Calculated properties

At the B3PW91 level, ordered Mg0.5Cd0.5S (space group P-4m2) shows a theoretical band gap of 3.32 eV.

According to r²SCAN, La4Ti3O12 (space group R-3) (+1.2% biaxial strain in the (11-20) plane) has a V/N of 12.5 Å³ per atom. As measured, unstrained La4Ti3O12 (R-3) has a volume of 12.33 Å³/atom (diffraction).